DFT results

crystal; symmetry; functional; remark; highest phonon wavenumber at q = 0 (without LO–TO splitting) [cm⁻¹]; experiment
V₃Si₂O₈; Pc; r2SCAN+U; without LO-TO splitting; 933; -
Cs₆K₃AlSb₄; P6₃/mmc; r2SCAN+rVV10; without LO-TO splitting; 302; -
barium metaniobate (BaNb₂O₆); Pbam; DFT (r2SCAN); without LO-TO splitting; 837; -
GeTeSe; P1; r2SCAN+rVV10; without LO-TO splitting; 288; -
KCrV2O7; P2/c; r2SCAN+U; without LO-TO splitting; 1046; -
SrMgO₂; Pnma; DFT (r2SCAN); without LO-TO splitting; 674; -
KY(SeO₃)₂; Pnma; DFT (r2SCAN); without LO-TO splitting; 861; -
Mn3AlB4; Pmmm; DFT (r2SCAN); without LO-TO splitting; 882; -
ZnMnSe₂; P3m1; DFT (r2SCAN); without LO-TO splitting; 223; -
Ag2FeInO4; P-3m1; r2SCAN+U; without LO-TO splitting; 657; -
In4SeS3; Pmn21; r2SCAN+rVV10; without LO-TO splitting; 336; -
Cs₅TlCl₆; C2/m; r2SCAN+rVV10; without LO-TO splitting; 144; -
beta-MoNi₄; -; DFT (r2SCAN); without LO-TO splitting; 261; -
yttrium polyphosphate (YP₃O₉); Cc; DFT (r2SCAN); without LO-TO splitting; 1324; -
ZnV₃O₈; Iba2; r2SCAN+U; without LO-TO splitting; 1015; -
KZP (KZr₂(PO₄)₃); R3̄c; DFT (r2SCAN); without LO-TO splitting; 1218; -
titanium iodate (Ti(IO₃)₄); P1̄; DFT (r2SCAN); without LO-TO splitting; 870; -
Fe₂Ni; Cmcm; DFT (r2SCAN); without LO-TO splitting; 321; -
spinel sodium wolframate; -; DFT (r2SCAN); without LO-TO splitting; 942; highest zone-centre phonon = 925 cm⁻¹ (cubic spinel, powder, 300 K, Raman spectroscopy)
Cs5NaBi2; P63/mmc; r2SCAN+rVV10; "has imaginary modes; without LO-TO splitting"; 237; -
Dy₃NiGaSe₇; P6₃; DFT (r2SCAN); without LO-TO splitting; 272; -
silicon(IV) oxide (SiO₂); Ibam; DFT (r2SCAN); "has imaginary modes; without LO-TO splitting"; 1230; SiO2 (rutile (stishovite), P42/mnm): highest zone-centre phonon = 967 cm⁻¹ (Raman scattering)
Bi2Te3-type indium sesquitelluride; -; r2SCAN+rVV10; "has imaginary modes; without LO-TO splitting"; 156; -
Mg₃₀NiVO₃₂; P4/mmm; r2SCAN+U; without LO-TO splitting; 635; -